DFT results

α-aluminum oxyhydroxide / r²SCAN / isochoric specific heat at 298 K: 0.865 J/(g K)
potassium difluorophosphate (No. 62), negative charge carriers (e⁻) / r²SCAN+SOC / Seebeck coefficient at 300 K (doping 1e+18 per cm³): -421 μV/K / Seebeck coefficient at 300 K (doping 1e+19 per cm³): -229 μV/K / Seebeck coefficient at 300 K (doping 1e+20 per cm³): -76 μV/K
BiTeO4 (No. 5) / r²SCAN / computed least direct gap with spin-orbit coupling: 2.99 eV
Ag4K2S3 (No. 12) / r²SCAN / isochoric specific heat at 298 K: 0.357 J/(g K)
Ba3SrZn2W2O12 (R3m) / r²SCAN / powder d: 0.17 pm/V / largest d with pump and harmonic polarised alike: 0.25 pm/V / Miller ratio: 0.004 pm/V
Ni5Sr6O15 (No. 155) / r²SCAN+U / magnetic moment: 0.08 μB per atom
Na2H2P2O6·6H2O (No. 15) / r²SCAN and r²SCAN+rVV10 / highest polar longitudinal frequency: 3645 cm-1
GaCoNiO4 (No. 91), calculated at 600 K / r²SCAN+U / frequency below which heat is carried (50%): 83 cm-1 / frequency below which heat is carried (90%): 146 cm-1
MgPSe2S (No. 12), p-type conduction / r²SCAN+SOC / Seebeck coefficient at 300 K (doping 1e+18 per cm³): 583 μV/K / Seebeck coefficient at 300 K (doping 1e+19 per cm³): 386 μV/K / Seebeck coefficient at 300 K (doping 1e+20 per cm³): 196 μV/K / Seebeck coefficient at 300 K (doping 1e+21 per cm³): 50 μV/K
L12 titanium trialuminide, calculated at 600 K / r²SCAN / frequency below which heat is carried (50%): 189 cm-1 / frequency below which heat is carried (90%): 286 cm-1
PtBa2Se (No. 166) / r²SCAN+rVV10 / mean phonon frequency (Ba): 83 cm-1 / mean phonon frequency (Pt): 56 cm-1 / mean phonon frequency (Se): 111 cm-1
AlGaBaO4 (No. 5), p-type conduction / r²SCAN+SOC / Seebeck coefficient at 900 K (doping 1e+18 per cm³): 816 μV/K / Seebeck coefficient at 900 K (doping 1e+19 per cm³): 618 μV/K / Seebeck coefficient at 900 K (doping 1e+20 per cm³): 420 μV/K / Seebeck coefficient at 900 K (doping 1e+21 per cm³): 225 μV/K
Y3ReO7 (C2221) / r²SCAN and HSE06 / electronic permittivity: 4.34 / ionic permittivity: 15.4 / refractive index: 2.08 / birefringence: 0.023 / reflectance below the gap: 0.123 / electronic polarisability: 18.2 Å³ per formula unit
GaZnAsS (No. 160), negative charge carriers (e⁻) / r²SCAN+SOC / Seebeck coefficient at 300 K (doping 1e+18 per cm³): -238 μV/K / Seebeck coefficient at 300 K (doping 1e+19 per cm³): -86 μV/K / Seebeck coefficient at 300 K (doping 1e+20 per cm³): -36 μV/K
CaMg2SbAs (P3m1) / r²SCAN+rVV10 and r²SCAN / electron Frohlich coupling: 0.763 / electron polaron binding: 23 meV / electron polaron mass: 0.43 m_e / hole Frohlich coupling: 0.730 / hole polaron binding: 22 meV / hole polaron mass: 0.56 m_e
BaSrAgSb (F-43m) / r²SCAN+rVV10 (remark: without LO-TO splitting) / highest zone-center phonon: 104 cm⁻¹
ZrMgN2 (No. 62) / r²SCAN / electronic permittivity: 6.20 / ionic permittivity: 15.6 / refractive index: 2.49 / birefringence: 0.227 / reflectance below the gap: 0.182 / electronic polarisability: 8.04 Å³ per formula unit
Al8Mo3 (No. 12) / r²SCAN+SOC (remark: The undoped crystal's own electrons and holes change the coefficient by 10 μV/K or more up to 10²⁰ per cm³ at 300 K, up to 10²¹ at 600 K and up to 10²¹ at 900 K, and the second set's often at heavier doping and lower temperature too. Those values, of which some even have their sign reversed, hang on the overlap, and on giving electrons and holes the same relaxation time. HSE06 gives these bands a gap of 0.18 eV) / undoped conductivity over relaxation time (third, 300 K): 3.1 ×10¹⁸ per Ω m s / undoped conductivity over relaxation time (third, 600 K): 5.0 ×10¹⁸ per Ω m s / undoped conductivity over relaxation time (third, 900 K): 7.6 ×10¹⁸ per Ω m s
benitoite-type barium zirconium silicate, calculated at 300 K / r²SCAN / frequency below which heat is carried (50%): 52 cm-1 / frequency below which heat is carried (90%): 302 cm-1
Mg2Ca6O (No. 225) / r²SCAN / plasma energy: 3.0 eV / root mean square Fermi speed: 0.32 ×10⁶ m/s / coupling weighted logarithmic mean phonon energy: 15 meV / coupling weighted root mean square phonon energy: 18 meV / lambda times mean square phonon energy: 100 meV² / phonon energy below which half of lambda lies: 18 meV
AgYBaTe3 (No. 63) / r²SCAN+rVV10 / isochoric specific heat at 298 K: 0.204 J/(g K)
beta-lutetium pyrosilicate, calculated at 300 K / r²SCAN / lattice thermal conductivity: 9.1 W/(m K) / isotopically pure lattice thermal conductivity: 9.2 W/(m K) / lattice thermal conductivity in 100 nm grains: 5.2 W/(m K) / lattice thermal diffusivity: 4.0 mm²/s / isochoric heat capacity: 2.26 MJ/(m³ K) / heat capacity weighted anharmonic linewidth percent of frequency: 1.6; vs experiment: thermal conductivity = 4.4 W/(m K) (295 K)
YP7 (P21/c), holes / HSE06+SOC / highest power factor over relaxation time (300 K): 13 ×10¹⁰ W/(m K² s) / highest power factor over relaxation time (600 K): 23 ×10¹⁰ W/(m K² s) / highest power factor over relaxation time (900 K): 28 ×10¹⁰ W/(m K² s)
AgCuO2 (C2/m), holes / r²SCAN+SOC (remark: The undoped crystal's own electrons and holes change the coefficient by 10 μV/K or more up to 10²⁰ per cm³ at 300 K, up to 10²¹ at 600 K and up to 10²¹ at 900 K, and the second set's often at heavier doping and lower temperature too. Those values, of which some even have their sign reversed, hang on the overlap, and on giving electrons and holes the same relaxation time. r2SCAN can close a real gap. HSE06 gives these bands a gap of 0.83 eV) / Seebeck coefficient at 900 K (doping 1e+18 per cm³): -21 μV/K / Seebeck coefficient at 900 K (doping 1e+19 per cm³): -20 μV/K / Seebeck coefficient at 900 K (doping 1e+20 per cm³): -13 μV/K / Seebeck coefficient at 900 K (doping 1e+21 per cm³): 48 μV/K